GGA-PBEsol gives tetragonal Ba$_{2}$SrTi$_{3}$O$_{9}$ [P4mm] (biaxial ε$_{∥}$ = +2.4%, (001) plane) a computed direct band gap of 1.946 eV.
r²SCAN predicts that SiPb [I-4m2] has a D(E) averaged from about 0.2 eV below to about 0.2 eV above E$_{F}$ of 0.440 states/eV per atom and a mean Fermi speed of 12.18 10⁵ m/s.
GGA-PBEsol gives hexagonal Co$_{2}$Cu$_{3}$Al$_{3}$ [P$\bar{6}$m2] (lattice fixed to that of Ir$_{2}$Cu$_{3}$Al$_{3}$) a net magnetization of 0.00 μB/atom.
PET-MAD-S 1.6 (machine-learned potential) predicts that Na3SI [Pm-3m] has an isotropic shear modulus μ (Hill approximation) of 12.42 GPa, a VRH-averaged elastic modulus E of 30.72 GPa, a Poisson's ratio (Voigt–Reuss–Hill average) of 0.237, a polycrystalline longitudinal elastic wave velocity v$_{l}$ of 3.747 km/s, a transverse sound velocity v$_{t}$ of the polycrystalline aggregate of 2.200 km/s and a Debye temperature from elastic constants of 235.0 K.
GGA-PBEsol predicts that rutile germanium(IV) oxide [P4$_{2}$/mnm] (-2.4% uniaxial strain parallel to [001]) has a lowest zone-centre optic mode frequency (negative when imaginary) of 142.7 cm^-1, a mean electronic dielectric constant ε$_{∞}$ of 4.293 and a zero-frequency electronic refractive index (directional average) of 2.072. Measurements on unstrained GeO2 (P42/mnm) find an electronic permittivity of 4.1 (in the basal plane). Measurements on unstrained GeO2 (crystalline, 6-coordinated Ge, P42/mnm) find a refractive index of 2.016 (at 589 nm, mean over crystal directions if anisotropic).
PET-OMat-S (machine-learned potential) predicts that monoclinic Ce$_{2}$Cl$_{3}$Br$_{3}$ [Pm] (-3.6% uniaxial strain parallel to [010]) has a cell volume per atom of 29.5 A^3/atom.
HSE gives orthorhombic ferric orthophosphate [Cmcm] (ferromagnetic configuration) a largest atomic spin magnetic moment of 4.285 Bohr magnetons. Experiment gives FePO4 (Pnma) an ordered moment of 4.15 μB (for Fe, at 2 K, by neutron diffraction, on a powder).
SCAN gives monoclinic Pt$_{3}$IrGe$_{2}$Si$_{2}$ [Pm] a D(E) averaged from about 0.2 eV below to about 0.2 eV above E$_{F}$ of 0.228 states/eV per atom.
GGA-PBE predicts that trigonal WTaN$_{2}$ [P3m1] (lattice fixed to that of WMoN$_{2}$) has a D(E) averaged from about 0.2 eV below to about 0.2 eV above E$_{F}$ of 0.753 states/eV per atom.
SevenNet-0 (machine-learned potential) gives hexagonal Mo$_{3}$Sn [P6$_{3}$/mmc] a lowest zone-centre optic mode frequency (negative when imaginary) of -65.03 cm^-1.
r2SCAN+rVV10 predicts that rhombohedral SnGeSb$_{2}$Te$_{5}$ [R3m] (biaxial ε$_{∥}$ = -3.6%, (0001) plane) has a strain energy per atom of 20.03 meV per atom and a mean in-plane stress σ$_{∥}$ (positive = tensile) of -2.699 GPa.
LDA predicts that FeCoPtNi [Pmmm] has a net magnetization of 1.34 μB/atom. As measured, Fe0.25Co0.25Ni0.25Pt0.25 (alloy, Fm-3m) has a saturation moment per atom of 1.464 μB (magnetization isotherm at 50 K).
vdW-DF gives rhombohedral InGaNAs [R3m] a lowest zone-centre optic mode frequency (negative when imaginary) of 56.13 cm^-1.
revPBE+D3(BJ) gives rhombohedral KHgBr$_{3}$ [R3c] a computed E$_{gap}$ of 0.54 eV.
GGA-PBEsol predicts that cubic ScYOsMg [F$\bar{4}$3m] (remark: without LO-TO splitting) has a highest-frequency Γ mode without LO–TO splitting of 285 cm^-1.
GGA-PBEsol gives Fe5Co3 [Im-3m] (+1.6% biaxial strain in the (001) plane) a cell volume per atom of 11.2 A^3/atom.